First-principles data

## Al2InN3 (P63mc, hexagonal), (21-30)-oriented surface
r²SCAN results
surface energy per unit area: 1.68 J/m2

## Ca3Rh7B2 (R-3m)
r²SCAN results
bulk modulus B: 144 GPa

## ε-VO5P (Cc, monoclinic)
r²SCAN results
formation energy: -2.44 eV atom⁻¹
experiment: VO5P (phase not stated): formation enthalpy = -1658.5 kJ/mol (298 K)

## SrPd2Cd9 (I41/amd)
r²SCAN results
total magnetic moment per atom: 0.00 μB/atom

## BaBS3 (P21/c, monoclinic), (111)-oriented surface
r²SCAN results
surface energy per unit area: 0.35 J/m2

## C40 CrSi2 (P6222), (0001) surface, no spin
GGA-PBEsol results
E_vac − E_F: 4.32 eV
experiment: CrSi2 (P6222): work function = 3.7 eV

## GaBe2LiSe4 (I-42m, tetragonal)
r2SCAN+rVV10 results
volume: 19.6 Å³ per atom

## InCu2Ca (Pmma, orthorhombic)
r²SCAN results
volume: 19.1 Å³ per atom

## CdTl2GeTe4 (I-42m, tetragonal)
r²SCAN results
volume: 32.9 Å³ per atom
experiment: volume = 31.08 Å³/atom (175 K, diffraction)

## GaVTiN (P63mc, hexagonal), (10-10)-oriented surface
r²SCAN results
E_vac − E_F: 3.83 eV

## Ca3BO3P (P63/mmc, hexagonal)
r2SCAN's bands fitted to HSE06's (with spin-orbit coupling) results
HSE06+SOC band gap of the bands used: 3.35 eV

## Ni3SrS3 (P63/m, hexagonal)
G0W0@r2SCAN results
G0W0 quasiparticle lifetime of electrons 2 eV above the Fermi level: 2.57 fs
inelastic mean free path of electrons at 2 eV from one-shot GW: 1.0 nm
inelastic mean free path of electrons at 5 eV from one-shot GW: 1.0 nm
hot-hole lifetime at 2 eV (G0W0): 1.6 fs
inelastic mean free path (IMFP) of 2 eV holes from G₀W₀: 0.1 nm